Calculations on Cu2ZnGeTe2S2 (space group Fmm2) with r²SCAN yield a compression modulus of 65 GPa. Calculations on MoAl (space group P4/nmm) with r²SCAN yield a compression modulus of 178 GPa. With r²SCAN, we obtain for GaScMgO$_4$ (space group Imma, #74) a compression modulus of 180 GPa. With r²SCAN+rVV10, we obtain for Na$_2$Rb$_2$SeS (space group P4mm, #99) a compression modulus of 24 GPa. With r²SCAN+U, we obtain for Cr$_2$FeCuO$_7$ (space group P1, #1) a compression modulus of 98 GPa. Calculations on C$_7$H$_{15}$NO$_3$ (space group P2$_1$, #4) with r²SCAN+rVV10 yield a compression modulus of 16 GPa. With r²SCAN, we obtain for IrCaO$_3$ (space group P6$_3$22, #182) a compression modulus of 115 GPa. Experimentally, IrCaO3 (Cmcm) has a bulk modulus of 181 GPa (single crystal, single-crystal compression to 8 GPa). Calculations on Ir$_4$Rh$_5$ (space group I4/mmm, #139) with r²SCAN yield a compression modulus of 324 GPa.